compound	symmetry	experiment	theory	result
TaB₂PO₈	R3	-	r2SCAN	net spin moment 0.00 μ_B/atom
cesium nitrite (CsNO₂)	Amm2	-	r2SCAN+rVV10	dn_avg/dP 23.29 10⁻³ per GPa; maximum M2 (longitudinal acoustic mode) 18.78 10⁻¹⁵ s³/kg; highest value of the Brillouin figure n⁷p²/(ρv) 504.3 10⁻⁹ m² s/kg
FeB-type hafnium monosilicide	-	density 10.27 g/cm³ (FeB type)	r2SCAN	mass density 10.14 g/cm³; decomposition energy ΔEd (compound minus competing phases) -84 meV/atom; cohesive energy per atom 6.37 eV/atom; DOS at EF 0.19 per eV per atom
chromium disulfide (CrS₂)	P4₂/mnm	-	LDA	TD-DFT optical penetration depth δp at λ = 30.4 nm 122.9 nm; TD-DFT optical penetration depth δp at λ = 58.4 nm 9.1 nm; TDDFT reflectance at 30.4 nm 0.23 %; TDDFT reflectance at 58.4 nm 25.8 %; ratio of the absorption depth at 30.4 nm to that at 58.4 nm 13.5
Rb₃BP₂	C2/c	volume 32.33 Å³/atom (diffraction)	r2SCAN+rVV10	volume 31.8 A^3/atom
monoclinic germanium phosphide	-	-	r2SCAN+rVV10	largest principal effective mass of holes 2.89 m_e; VB1–VB2 splitting at the VBM 0.56 eV; minimum energy separation to the next conduction band for states near the CBM 0.24 eV; minimum energy spacing between the highest and second-highest valence bands near the band edge 0.40 eV; limited conduction-band density-of-states mass 0.79 m_e
AcSb	Fm-3m	-	r2SCAN+rVV10	mass density 7.46 g/cm³; decomposition energy ΔEd (compound minus competing phases) -331 meV/atom; cohesive energy per atom 4.82 eV/atom; DOS at EF 0.02 per eV per atom
BaPdH2	P4/mmm	-	PBEsol	volume 15.1 A^3/atom